Simulation summary

Within DFT-r2SCAN, Na₂TlTaSe₄ (space group I-42m, tetragonal) is found to have a ρ of 5.544 g/cm³, a mean nearest-neighbour (NN) spacing of 2.679 Å, a unit cell dimension a of 7.408 Å, a unit-cell parameter c of 8.157 Å and a ⟨d⟩ from the Na site to its 4 NNs of 3.036 Å.

HfZrNiGa₃ (space group R3m, rhombohedral) was studied in DFT-PBEsol, where its average volume per atom equals 15.6 A^3/atom.

SrNiGa3 (space group I4mm) was studied in SevenNet-l3i5 (machine-learned potential), where its lowest zone-centre optic mode frequency (negative when imaginary) equals 79.81 1/cm.

C54 TiSi2 (space group Fddd) (-1.6% biaxial strain in the (100) plane) was studied in r2SCAN+rVV10, where its average volume per atom equals 13.5 A^3/atom. Experiment gives unstrained TiSi2 (Fddd) a volume of 14.14 Å³/atom (diffraction).